r2SCAN+SOC gives Sb substituting for Si in Zr3Pd4Ge2Si2 (space group C2/m) (1 in 6) a DOS within ~0.4 eV of EF of 0.350 states/eV per atom.
vdW-DF3-opt2 predicts that a Re dopant on a Co site (Re(Co)) in A15 V3Co (1 in 8) has a DOS within ~0.4 eV of EF of 1.003 states/eV per atom.
DFT (LDA) predicts that a sheet of NbWS3Se has a DOS within ~0.4 eV of EF of 0.449 states/eV per atom.
vdW-DF-cx predicts that a Zr dopant on an Au site (ZrAu) in A15 Nb3Au (25% Zr) has a DOS within ~0.4 eV of EF of 1.072 states/eV per atom.
TASK predicts that SmLu3S8 (space group P1) has a DOS within ~0.4 eV of EF of 0.266 states/eV per atom, a spin polarization near EF of 71.14 % and a largest local magnetic moment (spin contribution) of 5.136 μ_B.
N12 predicts that neutral antisite Ga on the Pd sublattice (GaPd) (site 1 of 5) in Pd12GaSb3 (space group P4/mmm) (32-atom cell) has a DOS within ~0.4 eV of EF of 0.560 states/eV per atom.
DFT-PBEsol gives NpAl2 (space group Fd-3m) a DOS within ~0.4 eV of EF of 1.917 states/eV per atom, a spin polarization near EF of 69.05 % and a largest local magnetic moment (spin contribution) of 3.711 μ_B. Measurements on NpAl2 (Fd-3m) find an ordered moment of 1.5 μB (polycrystal, for Np, neutron diffraction).
HISS predicts that NbFeP (space group Pnma) has a DOS within ~0.4 eV of EF of 0.182 states/eV per atom.
DFT-PBEsol predicts that La3FeGa3Ge2 (space group P31m) has a DOS within ~0.4 eV of EF of 0.556 states/eV per atom.
HISS predicts that the neutral In vacancy (VIn) in Ti2InS (space group R3m) (28-atom cell) has a DOS within ~0.4 eV of EF of 0.572 states/eV per atom.
MS-PBEl predicts that a neutral C-on-Al antisite in Hf2TaAlC3 (space group R3m) (28-atom cell) has a DOS within ~0.4 eV of EF of 0.302 states/eV per atom.
r2SCAN+D3(BJ) predicts that a Nb dopant on a Ta site (NbTa) (site 2 of 2) in 6R-tantalum disulfide (12.5% Nb) (remark: doubtful: the cells may differ in a second way, such as a distortion that only some of them made, so their differences needn't come from the stated change) has a DOS within ~0.4 eV of EF of 0.481 states/eV per atom.
DFT-PBEsol gives BaSc4Al5 (space group P4/mmm) a DOS within ~0.4 eV of EF of 0.605 states/eV per atom.
DFT-r2SCAN gives a neutral Ir vacancy (next to 2 Ir and 10 Ni) in Ir3Ni5 (space group Cmmm) (32-atom cell) a DOS within ~0.4 eV of EF of 1.475 states/eV per atom.
DFT-PBEsol gives VRu2Ga (space group P42/mmc) a DOS within ~0.4 eV of EF of 0.481 states/eV per atom.
rMS-RPBEl gives BaZn3Al4 (space group P4/mmm) (remark: doubtful) a DOS within ~0.4 eV of EF of 0.340 states/eV per atom.
DFT-PBEsol gives a Pt dopant on a Rh site (PtRh) (site 2 of 5) in CrFeRh14 (space group P4/mmm) (1 in 28) a DOS within ~0.4 eV of EF of 1.228 states/eV per atom, a spin polarization near EF of 7.78 %, a total spin moment ms of the cell of 6.911 μ_B and a largest local magnetic moment (spin contribution) of 2.808 μ_B.
DFT-HSE06 gives Sr2CuO2ClBr (space group I4mm) a DOS within ~0.4 eV of EF of 0.096 states/eV per atom.
DFT-r2SCAN predicts that the neutral Al vacancy (VAl) in Hf6RuAl2 (space group P-62m) (27-atom cell) has a DOS within ~0.4 eV of EF of 0.945 states/eV per atom.
r2SCAN+rVV10 predicts that a Ca dopant on an Y site (CaY) in yttrium tetraboride (YB4) (space group P4/mbm) (1 in 8) has a DOS within ~0.4 eV of EF of 0.116 states/eV per atom.
r2SCAN+rVV10 predicts that TaMnB4 (space group P6/mmm) has a DOS within ~0.4 eV of EF of 0.262 states/eV per atom and a largest local magnetic moment (spin contribution) of 2.846 μ_B.
DFT-HSE06 gives a Sn dopant on an In site (SnIn) (site 1 of 2) in Pd12CuIn3 (space group P4/mmm) (1 in 6) a DOS within ~0.4 eV of EF of 0.467 states/eV per atom.
DFT-r2SCAN gives the neutral C vacancy (VC) (site 1 of 6) in TiTa4NbC6 (space group P3m1) (48-atom cell) a DOS within ~0.4 eV of EF of 0.306 states/eV per atom.
DFT-r2SCAN predicts that a Co dopant on a Cu site (CoCu) (next to 3 Au, 5 In and 6 Ni) in Ni5AuCu2In4 (space group P3m1) (1 in 6) has a DOS within ~0.4 eV of EF of 0.520 states/eV per atom, a spin polarization near EF of -8.55 % and a largest local magnetic moment (spin contribution) of 1.858 μ_B.